Simulation summary

D022 VAl₃, (100)-oriented surface, 5.7 Å thick film / PBEsol / electron work function 4.47 eV
IrPd₂ (Cmmm, #65) / PET-OMat-S (machine-learned potential) / Voigt–Reuss–Hill shear modulus 82.38 GPa / Hill-averaged Young's modulus 217.9 GPa
beta-NaS, S-site P (P(S)), 1 in every 16 substituted / HSE06 / computed largest energy gap near the Fermi level 1.154 eV / computed HOMO-LUMO energy gap ΔEHL 0.000 eV / total spin moment ms of the cell 1 Bohr magnetons / largest local magnetic moment (spin contribution) 0.288 Bohr magnetons
Zr₃Al, (111) thin film, roughly 8 Å in thickness, outermost Al sites occupied by Cd / PBE / mean nearest-neighbor separation 3.015 Å / thickness excluding van der Waals radii 5.320 Å / nearest-neighbor distance between a substituted site and the rest of the film 3.107 Å
Sc₄Zr₂TiO₁₂ (R3̄, #148) / SevenNet-0+D3(BJ) (machine-learned potential) / formation enthalpy -3.44 eV/atom
Ni8GeSi7 (Cm) / PBEsol / electronic DOS in a window of about ±0.4 eV centered on the Fermi energy 0.280 states/eV per atom
Ga₄Al₃InSb₈ (R3m, #160) / SevenNet-l3i5 (machine-learned potential) / Voigt–Reuss–Hill shear modulus 16.88 GPa / Hill-averaged Young's modulus 43.53 GPa / stiffness matrix element C11 58.53 GPa / stiffness matrix element C12 22.75 GPa / stiffness matrix element C13 20.96 GPa / stiffness matrix element C33 63.99 GPa
Ti₂Ni₂GeSi (P2₁/m, #11), (010)-oriented surface, 5.5 Å thick film / r²SCAN / electronic DOS in a window of about ±0.2 eV centered on the Fermi energy 1.021 states/eV per atom
InGa₃S₄ (P3m1, #156), S-site Cl (Cl(S)) (site 1 of 4), 1 in every 16 substituted / PBEsol+D3 (remark: doubtful: the moment doesn't fit the electron count, so bands are partly filled on this k-mesh) / total spin moment ms of the cell 0.556 Bohr magnetons / largest local magnetic moment (spin contribution) 0.046 Bohr magnetons
SnGe2N4 (P21/m), (010) surface, 4.8 Å film / r²SCAN / mean nearest-neighbor separation 1.829 Å / film thickness measured between the outermost atomic centers 3.916 Å / smallest interatomic separation 1.726 Å
Ta2O5 (Pmmn), (010) surface, 6.5 Å film / LDA (remark: doubtful: it includes the strain energy of another functional's geometry) / surface energy σ 1.05 J m⁻²
β-Si₃N₄, Si-site Ce (Ce(Si)), 1 in every 12 substituted / PBE / unit-cell parameter a 7.854 Å / c lattice constant 2.995 Å / doped-site bond distance d_avg, averaged over the 4 nearest neighbours 2.131 Å / change in average atomic volume 6.663 %
tetragonal GeO₂, (110)-oriented surface, 12.7 Å thick film / r²SCAN (remark: doubtful: it includes the strain energy of another functional's geometry) / surface energy σ 1.14 J m⁻²
MoW₃Pt₆Au₆ (I4mm, #107) / PBE / electronic DOS in a window of about ±0.4 eV centered on the Fermi energy 1.461 states/eV per atom
In₂Ga₂Al₃Sb₇ (Cm, #8), neutral In vacancy defect (Vac(In)) (site 1 of 2), supercell of 42 atoms / PBEsol (remark: doubtful: it relaxed to a cell whose proportions differ from the given one's by over 8%) / total spin moment ms of the cell 0.668 Bohr magnetons / largest local magnetic moment (spin contribution) 0.062 Bohr magnetons
AgPbSn (Fmmm, #69), (110)-oriented surface, 9.9 Å thick film / PBEsol / electron work function 4.12 eV
PdSe₂ (Pa3̄, #205), neutral Pd vacancy defect (Vac(Pd)), supercell of 24 atoms / PBEsol / electronic DOS in a window of about ±0.4 eV centered on the Fermi energy 0.574 states/eV per atom
Ti₂CN (Imm2, #44), N-site O (O(N)), 25% O doping / SCAN / electronic DOS in a window of about ±0.4 eV centered on the Fermi energy 0.577 states/eV per atom
Ag2O3 (Fdd2), neutral O vacancy (2-fold site), 30-atom cell, Ag-rich / SevenNet-l3i5 (machine-learned potential) / E_form 0.03 eV
kotoite (Mg₃B₂O₆), B-site Hg (Hg(B)), 12.5% Hg doping / PBEsol / unit-cell parameter a 4.632 Å / cell parameter along the b axis 5.444 Å / c lattice constant 8.530 Å / doped-site bond distance d_avg, averaged over the 3 nearest neighbours 2.047 Å / change in average atomic volume 4.856 %
GeHf₂O₆ (C2, #5) / PBEsol (remark: doubtful) / direction-averaged hole mass mh (harmonic mean) 4.180 mₑ
delta3-MoN, N-site Se (Se(N)) (site 2 of 2), 12.5% Se doping / PBEsol / electronic DOS in a window of about ±0.4 eV centered on the Fermi energy 0.431 states/eV per atom
C15 NbCo₂ (Fd3̄m, #227), neutral Nb vacancy defect (Vac(Nb)), supercell of 24 atoms / PBE (remark: doubtful) / total spin moment ms of the cell 3.391 Bohr magnetons
GeSb (Fm-3m), (001) surface, 5.7 Å film / PBE / electronic DOS in a window of about ±0.2 eV centered on the Fermi energy 0.369 states/eV per atom
Ti₄Si₃Ge (Fmmm, #69), Ti-site Ta (Ta(Ti)) (site 2 of 2), 1 in every 16 substituted / PET-MAD-S 1.6 (machine-learned potential) / substitution energy E_sub 0.77 eV
GeSiC₂ (P4̄m2, #115), neutral Ge antisite on the Si site (Ge(Si)), 32-atom cell, μi = μi(pure element) / PBE / E_form 1.26 eV
HfZrN2 (P4/mmm) / PBEsol / S-wave velocity of the polycrystalline material 3.968 km s⁻¹ / Debye temperature ΘD from the average sound velocity 580.0 K
NaSbSe₂ (Fd3̄m, #227) / PBE / mass density 4.786 g cm⁻³ / mean nearest-neighbor separation 2.943 Å / unit-cell parameter a 11.89 Å / average nearest-neighbor distance around Sb (CN = 6) 2.913 Å [measured: NaSbSe2 (β, NaCl type, high-temperature modification, Fm-3m): density = 4.73 g/cm³ (X-ray density)]
InGa₂Al₂Sb₅ (Cm, #8) / PBE / formation enthalpy -0.15 eV/atom
β-GaSe (P63/mmc), sheet, 4 layers / HSE06 / computed band gap 1.98 eV [measured: GaSe (P63/mmc): band gap = 3.0 eV (film, doped, 2 layers, 77 K, scanning tunnelling spectroscopy)]
Cs₂PbSnI₅Cl (Pmmm, #47) / PBEsol / CBM effective mass 0.15 mₑ
PtCu4Al2 (R3m), Cd substituting for Cu (next to 3 Al, 6 Cu and 3 Pt), 6.25% Cd / PBE / electronic DOS in a window of about ±0.4 eV centered on the Fermi energy 0.335 states/eV per atom